Calculated properties

MACE-MPA-0 (machine-learned potential) gives Sc3CoGa (P63/mmc) a ΔHf of -0.3 eV atom⁻¹.
DFT (PBEsol) gives TaTiCu (P4/nmm) (on the lattice of HfTiCu) a calculated band gap of 0.0 eV.
HSE06 hybrid DFT predicts that trigonal Al3As6Ga2In (P3m1) (under uniaxial strain of +1.6% in the [11-20] direction) has a volume per atom of 24 Å^3/atom.
PBEsol+DMFT predicts that tetragonal ordered Hf3Zr0.5Ti0.5N (P4/mmm) (P4/mmm-type order, 67% pairs of dissimilar atoms) has a long-time d-shell moment in the paramagnet (maximum over sites) of 0.399 μ_B, an instantaneous d-shell moment (maximum over sites) of 1.662 μ_B and a quasiparticle mass enhancement factor m*/mb of 1.112.
rVV10 predicts that tetragonal Fe4MoV5 (P4/mmm) has an elastic tensor component C33 of 322.4 GPa, an elastic tensor component C44 of 67.10 GPa, a largest atomic spin magnetic moment of 1.047 μ_B, an E_MAE (easy axis > 0) of -0.006 meV/atom, a magneto-crystalline anisotropy energy (MAE) per volume (positive values favour an easy axis) of -0.073 MJ/m³ and an orbital moment m_orb of the most strongly magnetic element of 0.020 μ_B.
DFT-LDA predicts that C3I3P3 (R-3c) (at 3 GPa) has a calculated band gap of 1.0 eV.
MACE-MPA-0 (machine-learned potential) predicts that tetragonal FeMn2Pd2Pt (P4mm) (uniaxial ε_[110] = +3%, ε⊥ = 0) (remark: not the ground state) has an E(ε) − E(0) of 8.638 meV/atom and a uniaxial normal stress (compression negative) of 6.048 GPa.
DD-PBE0 gives trigonal sodium fluorotitanate (Na2TiF6) (P-31m) (at the lattice parameters of Ag2TiF6) a calculated direct band gap of 10.45 eV.
DFT (PBEsol) gives calcite-type nickel(II) carbonate (under uniaxial strain of +2% in the [1-100] direction) (remark: not the ground state) a magnetic moment of 0.4 μB per atom.
r2SCAN meta-GGA gives Co5PtAl6 (Cmmm) a ΔHf of -0.7 eV atom⁻¹.
rVV10 gives monoclinic C12H16CdN2O8 (C2/m) a volume per atom of 10 Å^3/atom. Experimentally, it has a volume of 9.86 Å³/atom (293 K, diffraction).
r2SCAN+rVV10 gives Pt3ZrO (Pm-3m) a ΔHf of -0.2 eV atom⁻¹.
r2SCAN+rVV10 predicts that alpha-magnesium sesquicarbide (under 12 GPa) has a calculated band gap of 1.8 eV.
AM05 gives cubic AlCo7 (Fm-3m) (+0.75% (001) biaxial strain) an average DOS within approximately ±0.2 eV of the Fermi level of 1.448 states/eV per atom, a spin polarization near the Fermi level of -49.15 %, a largest atomic spin magnetic moment of 1.347 μ_B, an E(ε) − E(0) of 0.892 meV/atom and an average of the two in-plane principal stresses (tension taken as positive) of 1.778 GPa.
DFT (PBEsol) predicts that TaWCo3Cu (R3m) has an average DOS within approximately ±0.2 eV of the Fermi level of 1.343 states/eV per atom, a spin polarization near the Fermi level of 3.16 % and a largest atomic spin magnetic moment of 0.114 μ_B.
PBE0 gives trigonal ordered Zn0.5Cd0.5Se0.5Te0.5 (P3m1) a calculated band gap of 2.3 eV.